Q: What does DFT (r2SCAN) give for CdGaAlSeS2Te (space group P1)?
A: The theoretical smallest direct gap is 2.091 eV.

Q: What does PBEsol+SOC give for Sr2STe (space group R-3m)?
A: The theoretical smallest direct gap is 2.134 eV.

Task: estimate the RS-DDH result for YScAl2N4 (space group C2/m) (+4.5% biaxial strain parallel to (001), zero out-of-plane strain).
Answer: theoretical smallest direct gap 2.570 eV

Task: estimate the HSEsol result for Ga2AlP2Sb (space group Cm) (on the lattice of Ga2AlP2As).
Answer: theoretical smallest direct gap 1.203 eV

Task: estimate the evGW@r2SCAN result for Sc2Hf2O7 (space group C2/m).
Answer: theoretical smallest direct gap 6.846 eV

Task: estimate the evGW@r2SCAN result for K2Cd2OSe2 (space group C2/m) (-1.5% isotropic strain within the (010) plane).
Answer: theoretical smallest direct gap 2.965 eV

Task: estimate the SCAN+rVV10 result for SbS2 (space group C2/m).
Answer: theoretical smallest direct gap 0.937 eV

Task: estimate the MS1 result for Rb3AuBr2 (space group I4/mmm) (in the Rb3AuI2 lattice).
Answer: theoretical smallest direct gap 3.327 eV

Task: estimate the LC-ωPBE result for Na2Pt (space group Fm-3m).
Answer: theoretical smallest direct gap 4.672 eV

Task: estimate the PBE0-1/3 result for alpha-SnS (space group Pnma) (at 1.5 GPa).
Answer: theoretical smallest direct gap 2.487 eV
In experiments on SnS (orthorhombic puckered-layer (Pmcn), Pnma) at ambient pressure, the smallest direct gap is 1.28 eV (300 K, polarized reflection/transmission).

Task: estimate the hybrid DFT (HSE06) result for ordered Cs0.5Rb0.5HCl2 (space group I422).
Answer: theoretical smallest direct gap 6.604 eV

Q: What does r2SCAN0 give for BeZn3STe3 (space group R3m)?
A: The theoretical smallest direct gap is 3.200 eV.

Q: What does DFT (LDA) give for TaSe2H (space group R3m) (in the TaS2H lattice)?
A: The theoretical smallest direct gap is 1.784 eV.

Task: estimate the HISS result for ordered Ge0.5Si0.5O2 (space group Cmmm).
Answer: theoretical smallest direct gap 6.604 eV

Task: estimate the optPBE-vdW result for GaAl2B2N5 (space group Imm2).
Answer: theoretical smallest direct gap 3.022 eV

Task: estimate the DD-r2SCANH result for KHClI (space group Pm).
Answer: theoretical smallest direct gap 6.899 eV

Q: What does DFT (r2SCAN) give for MgCdZn2S4 (space group P-42m) (+2% biaxial strain in the (001) plane, other dimensions held)?
A: The theoretical smallest direct gap is 2.422 eV.

Task: estimate the hybrid DFT (HSE06) result for Ga4AlBN6 (space group R3) (+2% strain along the [0001] axis, no transverse cell relaxation).
Answer: theoretical smallest direct gap 3.830 eV

Task: estimate the hybrid DFT (HSE06) result for AlB2N3 (space group Cmc2_1) (+2% isotropic strain within the (001) plane).
Answer: theoretical smallest direct gap 5.723 eV

Task: estimate the HSE06@PBE result for zinc silicon nitride (ZnSiN2) (space group R-3m) (P = 2 GPa).
Answer: theoretical smallest direct gap 4.333 eV

Task: estimate the vdW-DF-cx result for CaC2-type strontium carbide (+2.4% isotropic strain within the (110) plane).
Answer: theoretical smallest direct gap 2.281 eV

Task: estimate the optB88-vdW result for 2H-WS2 (space group P63/mmc) (+2% uniaxial strain along [1-100]).
Answer: theoretical smallest direct gap 1.683 eV
In experiments on unstrained WS2 (P63/mmc), the smallest direct gap is 1.98 eV (300 K, A exciton transition energy, exciton binding not added).

Q: What does DFT (r2SCAN) give for ordered Li2Te0.5Se0.5S2 (space group C2/m)?
A: The theoretical smallest direct gap is 1.647 eV.

Q: What does HISS give for chalcopyrite CdSnAs2 (space group I-42d)?
A: The theoretical smallest direct gap is 0.642 eV.
Experiment gives it a band gap of 0.26 eV (chalcopyrite, 0 K).

Task: estimate the DFT (LDA) result for alumina (Al2O3) (space group P6_3/mmc) (P = 12 GPa).
Answer: theoretical smallest direct gap 4.795 eV
Experimentally, Al2O3 (sapphire, R-3c) at ambient pressure has a band gap of 9.0 eV.

Q: What does DD-RSH-CAM give for zinc blende Si0.5Ge0.5 (uniaxial [001] strain of +2.4%)?
A: The theoretical smallest direct gap is 2.171 eV.

Task: estimate the rVV10 result for pyrophyllite dehydroxylate (Al2Si4O11) (+2.25% biaxial strain parallel to (001), zero out-of-plane strain).
Answer: theoretical smallest direct gap 3.744 eV

Task: estimate the r2SCAN+D3(BJ) result for alpha-silver aluminate.
Answer: theoretical smallest direct gap 3.355 eV

Task: estimate the mBEEF result for chalcopyrite beryllium silicon nitride (+1% isotropic strain within the (110) plane).
Answer: theoretical smallest direct gap 4.387 eV

Task: estimate the HSEsol result for TiGeO4 (space group I-4m2) (+2.4% isotropic strain within the (001) plane).
Answer: theoretical smallest direct gap 4.137 eV

Q: What does hybrid DFT (HSE06) give for RbCsAu4P2 (space group I-4m2)?
A: The theoretical smallest direct gap is 1.515 eV.

Task: estimate the SCAN0 result for NaAgTe (space group F-43m).
Answer: theoretical smallest direct gap 2.215 eV